{"compound": "FeCoNi2", "space_group": "F-43m", "method": "LAK", "density of states within about 0.2 eV of the Fermi energy [states/eV per atom]": 1.004, "mean Fermi velocity ⟨v_F⟩ [10⁵ m/s]": 2.858, "degree of spin polarisation around E_F [%]": -74.74, "highest spin magnetic moment among all atomic sites [Bohr magnetons]": 3.093}
{"compound": "Ni3Ga", "space_group": "Pm-3m", "method": "PBEsol", "density of states within about 0.2 eV of the Fermi energy [states/eV per atom]": 0.932, "mean Fermi velocity ⟨v_F⟩ [10⁵ m/s]": 2.365, "degree of spin polarisation around E_F [%]": -40.67, "VRH shear modulus G [GPa]": 85.15, "VRH Young's modulus [GPa]": 224.5, "elastic stiffness coefficient c11 [GPa]": 267.2, "experiment": "C11 = 191.1 GPa (rectangular parallelepiped resonance)"}
{"compound": "MgZnNF", "space_group": "P-6m2", "system": "(0001) biaxial strain, ε = -3%", "method": "PBEsol", "lattice parameter a [Å]": 3.405, "c-axis length [Å]": 4.533, "ρ_calc [g/cm3]": 4.476, "nearest-neighbor distance averaged over all atoms [Å]": 1.966, "min. Zn–1NN distance [Å]": 1.966, "maximum first-shell Zn–neighbour separation r_max [Å]": 2.267}
{"compound": "zinc-blende GaN", "space_group": "F-43m", "method": "MACE-MPA-0 (machine-learned potential)", "VRH shear modulus G [GPa]": 97.84, "VRH Young's modulus [GPa]": 242.0, "elastic stiffness coefficient c11 [GPa]": 222.1, "elastic stiffness coefficient c12 [GPa]": 118.5, "elastic stiffness coefficient c44 [GPa]": 149.6, "Poisson's ratio (Voigt–Reuss–Hill average)": 0.236, "experiment": "C11 = 285 GPa (4.7 K, picosecond acoustics); GaN (F-43m): Young's modulus = 293 GPa (film, Berkovich nanoindentation), C12 = 149 GPa (film, 515 nm, 295 K, surface Brillouin scattering), C44 = 157.7 GPa (film, 515 nm, 295 K, surface Brillouin scattering); GaN (P63mc): shear modulus = 118 GPa, Poisson's ratio = 0.255 (isotropic average of measured elastic constants)"}
{"compound": "Ti3MoN2", "space_group": "Imm2", "method": "revTPSS", "remark": "doubtful: the average over energy may be far from the value at the Fermi level itself, and can even change the other way", "density of states within about 0.2 eV of the Fermi energy [states/eV per atom]": 0.710}
{"compound": "B1 PbS", "method": "AM05", "cell volume per atom [Å³/atom]": 26, "experiment": "volume = 26.06 Å³/atom (250 K, diffraction)"}
{"compound": "ordered W0.5Mo0.5Te2", "system": "atomically thin sheet, uniaxial ε = +1.5% along the shortest lattice translation", "method": "GLLB-SC", "theoretical direct gap E_g,dir [eV]": 1.436}
{"compound": "LiFeS2", "space_group": "P-3m1", "method": "PBE", "cell volume per atom [Å³/atom]": 14}